At the PET-OMat-S (machine-learned potential) level, Ba4SiGeO8 (space group Pmn21) shows a volume of 17.1 Å³ per atom.

At the hybrid DFT (HSE06) level, ScCuSSe (space group C2/m) shows a volume of 19.9 Å³ per atom.

At the HSEsol level, VZn3 (space group P63/mmc) shows a net moment of 0.35 μB per atom.

According to DFT (LDA), Ag3CoC6As6 (space group #162) (remark: doubtful: it relaxed to a cell whose proportions differ from the given one's by over 8%) has an energy of formation of 1.48 eV per atom.

According to rev-vdW-DF2, intermetallic SrZrPd2 (space group #123) ((001)-plane biaxial strain: -1%) has a density of states within about 0.2 eV of the Fermi level of 0.671 states/eV per atom, a mean Fermi velocity of 3.998 10⁵ m/s, an energy relative to the unstrained cell of 2.200 meV/atom and a mean in-plane stress, positive in tension of -1.531 GPa.

At the DFT (r2SCAN) level, xenotime-type LuPO4 (+3% [001] uniaxial strain) shows a lattice constant a of 6.732 Å, a lattice constant c of 6.133 Å, a density of 6.450 g/cm³, a mean distance to the nearest neighbour of 1.661 Å, a shortest distance from Lu to its first shell of neighbours of 2.241 Å and a longest distance from Lu to its first shell of neighbours of 2.405 Å. Experimentally, unstrained LuPO4 (I41/amd) has a = 6.783, c = 5.947 Å (diffraction) and a density of 6.5 g/cm³ (single crystal, Ce-activated).

According to MACE-MPA-0 (machine-learned potential), La2ZnHfO6 (space group R-3) has an energy of formation of -3.21 eV per atom.

At the HSEsol level, YCuTl5 (space group P4/mmm) shows a bulk modulus of 56 GPa.

At the DFT (r2SCAN) level, CaLaIr (space group P3m1) (remark: doubtful) shows a resistivity from phonons at 300 K (in the basal plane) of 62.25 μΩ cm, a resistivity from phonons at 300 K (along c) of 52.93 μΩ cm, an electron-phonon coupling constant λ of 0.256 and an electrons' mean free path at 300 K of 8.781 nm.

At the DFT (LDA) level, LiO8 (lithium oxide) (space group #2) shows a computed band gap of 0.00 eV.

At the hybrid DFT (HSE06) level, intermetallic AlZn3 (space group #166) (+3% equibiaxial strain in (0001), other strain components zero) (remark: doubtful: it relaxed to a cell whose proportions differ from the given one's by over 8%) shows a computed band gap of 0.00 eV.

At the DFT (PBEsol) level, ZrMo2N3 (space group R32) (remark: without LO-TO splitting) shows a top optical phonon of 652 cm⁻¹.

At the PET-OMat-S (machine-learned potential) level, W2AlInO8 (tungsten aluminum indium oxide) (space group #8) (remark: doubtful: it relaxed to a cell whose proportions differ from the given one's by over 8%) shows a bulk modulus of 197 GPa.

According to DFT (r2SCAN), BaPbF6 (space group R-3) (+6.75% shear strain between [1-100] and [0001]) has an energy relative to the unstrained cell of 3.392 meV/atom and a shear stress of 1.086 GPa.

According to DFT (PBEsol), GeSn4C (space group #8) has a lowest optical phonon at the zone centre (negative if imaginary) of 30.12 cm⁻¹.

According to SOGGA, Ge2Si5C (space group #25) has an energy of formation of 0.18 eV per atom.